Computed values

Ag3IBr2 (space group P-3m1) was studied in PBE, where its formation energy per atom equals -0.3 eV per atom.
When CuBr (zincblende, F-43m) is measured, the band gap is 2.98 eV. Within PBE0, beta-CuBr is found to have a theoretical smallest valence-to-conduction band gap at the same k-point of 2.368 eV.
Within PET-OMat-S (machine-learned potential), β-NaS (+1% biaxial strain in (0001), no Poisson relaxation) is found to have an energy relative to the unstrained structure of 1.049 meV/atom and an average in-plane normal stress (+ tensile, − compressive) of 0.722 GPa.
When WS2 (P63/mmc) is measured, the smallest direct gap is 1.97 eV (roughly, as the A exciton's energy, at an unstated temperature, by spectroscopic ellipsometry, on exfoliated multilayer flakes). WS2 (space group P63/mmc) was studied in PBE+D3(BJ), where its theoretical smallest valence-to-conduction band gap at the same k-point equals 1.835 eV.
Within PBEsol, BaSnGe3O9 (space group P-6c2) (P = 16 GPa) is found to have a volumetric change of -11.57 %.
Within LDA (VWN), PbCdSSe (space group R3m) is found to have a theoretical smallest valence-to-conduction band gap at the same k-point of 0.794 eV.
Within r2SCAN, CoNi2Si6 (space group Immm) (uniaxial ε_[010] = +2%, ε⊥ = 0) is found to have a density of electronic states g(E) within roughly 0.2 eV on either side of the Fermi level of 0.131 states/eV per atom, an energy relative to the unstrained structure of 3.634 meV/atom and a longitudinal stress in uniaxial tension (+) or compression (−) of 4.631 GPa.
CuFeSe2 (space group P-42m) was studied in r2SCAN (remark: not the ground state), where its magnetization M equals 1.0 μ_B/atom.